Simulation summary

Au1 Bi1 (Fm3̄m), (110) surface, 6.2 Å slab / DFT (r2SCAN) (remark: doubtful) / DOS within ~0.2 eV of EF: 0.399 states/eV per atom
Co6 Pd1 (I4/mmm) / r2SCAN+rVV10 / net magnetization: 1.7 μB/atom
Al3 As3 Ga5 P5 (Pm) / DFT (r2SCAN) / theoretical maximum gap around the Fermi energy: 0.778 eV / theoretical HOMO-LUMO energy gap ΔEHL: 0.778 eV
Au3 In1 (Pm3̄m), neutral Au self-interstitial, Au-rich case, periodic cell with 32 atoms / hybrid DFT (HSE06) (remark: doubtful: it includes the strain energy of another functional's geometry) / formation energy: 2.0 eV
In1 Zr5 (Cmmm), (100) surface, 4.4 Å slab / DFT-PBEsol / theoretical band gap: 0.0 eV
half-Heusler MgCuSb (F-43m) / DFT-PBEsol / volume per atom: 20 Å^3/atom; vs expt.: volume = 19.55 Å³/atom (diffraction)
Nb7Mn6 (R-3m), (10-11) surface, 8.4 Å film / PET-OMat-S (machine-learned potential) / surface energy: 2.6 J m⁻²
Al1 Co2 Mn1 (Fm3̄m), Fe on the Mn site, 1 of 8 replaced / PBEsol+DMFT / largest lasting magnetic moment of any d shell in the paramagnetic regime: 3.205 μ_B / largest instantaneous d-shell moment m_inst: 3.432 μ_B